L21 Ni2MnGa / DFT-PBEsol / mean atomic volume 12 Å³ per atom
Pb2TiNbO6 [P4/mmm, tetragonal] / PW91 / mean atomic volume 13 Å³ per atom
NiCu2Al3 [Fmm2] / SevenNet-l3i5 (machine-learned potential) (remark: doubtful: it relaxed to a cell whose proportions differ from the given one's by over 8%) / mean atomic volume 14 Å³ per atom
Mo3SnSe8 [P-6m2] / GFN1-xTB (tight binding) (remark: doubtful: it relaxed to a cell whose proportions differ from the given one's by over 8%) / mean atomic volume 20 Å³ per atom
LuSnAlC2 [P-4m2] / PET-OMAD-S (machine-learned potential) / mean atomic volume 17 Å³ per atom
ordered AlP0.5As0.5 [R3m, rhombohedral], +0.5% biaxial strain in the (0001) plane / rSCAN / mean atomic volume 22 Å³ per atom
β-gallium monosulfide [P63/mmc, hexagonal] / PBE+D4 / mean atomic volume 21 Å³ per atom [measured: volume = 21.57 Å³/atom (diffraction)]
Ge4ScBi3Te10 [Pm, monoclinic] / DFT (r2SCAN) / mean atomic volume 33 Å³ per atom
ordered Ta0.5Nb0.5MoP2 [Amm2, orthorhombic], -1.5% biaxial strain in the (001) plane / DFT-PBE / mean atomic volume 15 Å³ per atom
Pb3C2Ge [P63mc, hexagonal] / TPSS / mean atomic volume 24 Å³ per atom
L10 CuNi, +3% uniaxial strain along [100] / DFT-PBE / mean atomic volume 11 Å³ per atom
ordered Hf0.5Zr0.5O2 [I41/a, tetragonal] / MACE-MPA-0 (machine-learned potential) / mean atomic volume 12 Å³ per atom